First-principles data

Experimentally, unstrained VCoSi (Pnma) has a volume of 12.23 Å³/atom (293 K, diffraction). DFT-LDA predicts that VCoSi (F-43m) (+2% biaxial strain in the (001) plane) has an average volume per atom of 12.9 Å³/atom.

SevenNet-0 (machine-learned potential) gives LiSbHf2O6 (I-42m) an average volume per atom of 13.1 Å³/atom.

In experiments on Ti (α (hcp), P63/mmc), the bulk modulus is 108.4 GPa (293 K). r2SCAN meta-GGA gives Ti (Fm-3m) an incompressibility of 114 GPa.

DFT (PBE) predicts that MgGeO2 (P3m1) (remark: doubtful) has an orientationally averaged effective hole mass (harmonic average) of 3.784 mₑ.

DFT (PBEsol) predicts that K2PbSnO3 (C2) (biaxially strained by +2% in the (001) plane) has an E_strain of 2.101 meV/atom and an average in-plane normal stress (+ tensile, − compressive) of 0.940 GPa.

DFT (PBEsol) gives ilmenite-type MnGeO3 (R-3) (+1% uniaxial strain along [0001]) a strain averaged over the two transverse directions of -0.247 %.

DFT (PBEsol) gives 24R-ZnS (R3m) (+2% uniaxial strain along [0001]) a strain averaged over the two transverse directions of -0.477 %.

r2SCAN meta-GGA predicts that CdAl2Te4 (I-4) (external pressure of 4 GPa) has a calculated electronic band gap of 1.72 eV.